Calculated properties

[SevenNet-l3i5 (machine-learned potential)] 4H-Ge, neutral interstitial hydrogen atom, 32-atom host supercell, chemical potentials taken from the elemental phases: formation energy E_f = 0.78 eV
[PBEsol] Ge₂Pd₃PtSi₂ in Pm: density of states within about 0.4 eV of the Fermi energy = 0.265 states/eV per atom, ΔE_mix vs. Pmn21 Pd₂GeSi and Pmn21 Pt₂GeSi = -4.653 meV per atom
[PBEsol] AlN in F4̄3m, sulfur-on-nitrogen substitution, sublattice concentration 1/27 (remark: doubtful): cell spin magnetic moment = 0.332 Bohr magnetons, largest on-site spin moment = 0.001 Bohr magnetons
[PBEsol] Fe₃W in Fm3̄m: incompressibility = 246 GPa
[r²SCAN] C₂Ge₂Si₃Ta in Cm, aluminum-on-silicon substitution (site 1 of 3), sublattice concentration 1/9: density of states within about 0.4 eV of the Fermi energy = 0.194 states/eV per atom
[PBE] MnNb₂ in P3̄m1, (0001) surface, 8.5 Å slab (remark: doubtful): density of states within about 0.2 eV of the Fermi energy = 0.870 states/eV per atom
[PBE] Al₆AsP₅ in Pmm2, neutral phosphorus vacancy (site 2 of 3), 24-atom host supercell: mean outward relaxation of the nearest neighbours around the defect = -0.188 Å, maximum atomic displacement in the host lattice = 0.409 Å
[PBE] γ′-Co₃Ta, (111) surface, 10.5 Å slab: density of states within about 0.2 eV of the Fermi energy = 1.440 states/eV per atom
[PBE] chalcopyrite As₂SiZn in I4̄2d: calculated density = 4.541 g/cm³, average nearest-neighbour interatomic distance = 2.416 Å, lattice constant a = 5.673 Å, unit-cell parameter c = 11.06 Å, average distance between Si and its 4 nearest neighbours = 2.396 Å [lab value: density = 4.7 g/cm³ (chalcopyrite), a = 5.61, c = 10.88 Å (chalcopyrite, 298 K)]
[MACE-MPA-0 (machine-learned potential)] AlInN₁₀Sc₈ in P4/m: incompressibility = 200 GPa
[PBE+D3(BJ)] MoSeTe in P2₁/m, freestanding sheet, 5 layers thick: average nearest-neighbour interatomic distance = 2.603 Å, thickness t measured between outermost atomic centres = 29.89 Å, mean spacing of neighbouring layers = 6.543 Å
[HSE06] GeMgN₂ in P3m1, (112̄0) surface, 8.0 Å slab: calculated lowest direct bandgap = 1.968 eV [lab value: GeMgN2 (Pna21): band gap = 4.28 eV (film, optical transmittance)]